| Compound | Space group | Theory | Remark | Result | measured |
|---|---|---|---|---|---|
| WPtRh | P4/nmm | PBEsol | without LO-TO splitting | highest Γ-point phonon frequency 239 cm⁻¹ | - |
| BiNbO4 | Pbcn | r2SCAN | without LO-TO splitting | highest Γ-point phonon frequency 767 cm⁻¹ | BiNbO4 (Pnna): highest zone-centre phonon 894 cm⁻¹ (powder, Raman scattering at room temperature) |
| rhombohedral AuIrSe₂ | R3̄m | PET-OMat-S (machine-learned potential) | - | ΔEf -0.2 eV atom⁻¹ | - |
| TaB2 | Pmmn | RPA@r2SCAN | - | ΔEf -0.3 eV atom⁻¹ | TaB2 (P6/mmm): formation enthalpy -194.7 kJ/mol (298 K, calorimetry) |